Crystal, Symmetry, Method, Average volume per atom [Å³/atom], experiment
Ca5(BO3)3F, Cm, vdW-DF-cx, 12.5, volume = 12.59 Å³/atom (diffraction)
TbVO4, I41/amd, AM05, 13.3, volume = 13.44 Å³/atom (diffraction)
B20 MnSi, P213, PBE, 11.5, volume = 11.82 Å³/atom (diffraction)
Cr2(SO4)3, R-3, vdW-DF3-opt2, 12.3, volume = 12.30 Å³/atom (diffraction)
holmium boride HoB2, P6/mmm, rev-vdW-DF2, 11.8, volume = 11.85 Å³/atom (diffraction)
wolframite-type MgWO4, -, HSEsol, 10.7, volume = 10.98 Å³/atom (diffraction)
antifluorite Li2S, Fm-3m, PBE, 15.5, volume = 15.62 Å³/atom (diffraction)
langasite-type Sr3Ga3TaSi2O14, -, revPBE, 14.0, volume = 13.15 Å³/atom (diffraction)
Gd(NO3)(OH)2, P21, LAK, 10.1, "volume = 10.11 Å³/atom (296 K, diffraction)"
bismuth iron oxide Bi2Fe4O9, Pbam, r²SCAN+U, 13.7, volume = 13.43 Å³/atom (diffraction)
LiBa4Ga5Se12, P-421c, BLYP, 30.7, "volume = 27.35 Å³/atom (93 K, diffraction)"
BaSO4, Pnma, BLYP, 15.7, volume = 14.45 Å³/atom (diffraction)
orthopyroxene MnGeO3, -, BEEF-vdW, 12.9, volume = 12.07 Å³/atom (diffraction)
cubic Laves phase LaAl2, -, AM05, 21.7, -
CaCuP2O7, P21/c, r²SCANh, 11.7, volume = 11.77 Å³/atom (diffraction)
PbBiO2Cl, Cmcm, PBE+D3, 19.6, volume = 19.49 Å³/atom (diffraction)
ScAlO3 perovskite, Pnma, r²SCANh, 9.2, "volume = 9.30 Å³/atom (293 K, diffraction)"
hauerite (MnS2), Pa-3, B3LYP, 19.9, volume = 18.76 Å³/atom (diffraction)
ICl, P21/c, LAK, 35.7, volume = 35.72 Å³/atom (diffraction)
Cu4O3, I41/amd, r²SCAN+D4, 11.7, volume = 12.09 Å³/atom (diffraction)
Be3Mn4Si3O12S, P-43n, RPBE, 12.9, volume = 12.14 Å³/atom (diffraction)
chalcopyrite AgGaS2, I-42d, revPBE, 22.8, volume = 21.15 Å³/atom (diffraction)
IrGe, Pnma, PBE, 16.1, volume = 15.37 Å³/atom (diffraction)
Zn2MoO4(TeO3), P21, revPBE, 15.8, "volume = 14.14 Å³/atom (293 K, diffraction)"
In4Se3, Pnnm, r²SCAN+D4, 28.6, -
CsSbS2, P21/c, r²SCAN-L, 33.6, volume = 32.64 Å³/atom (diffraction)
Fe2(SeO3)3, P63/m, HSEsol, 14.0, "volume = 14.04 Å³/atom (293 K, diffraction)"
Tl4PbTe3, I4/mcm, r²SCAN-L, 34.0, volume = 31.96 Å³/atom (diffraction)
SrBi2Nb2O9, Cmc21, r²SCAN+D4, 13.7, volume = 13.53 Å³/atom (diffraction)
rhombohedral BiFeO3, R3c, PBEsol, 12.1, "volume = 12.40 Å³/atom (10 K, diffraction)"
marcasite FeTe2, Pnnm, rev-vdW-DF2, 21.1, volume = 21.44 Å³/atom (diffraction)
cesium indium chloride CsInCl3, I4/m, HSE06+D3, 31.2, -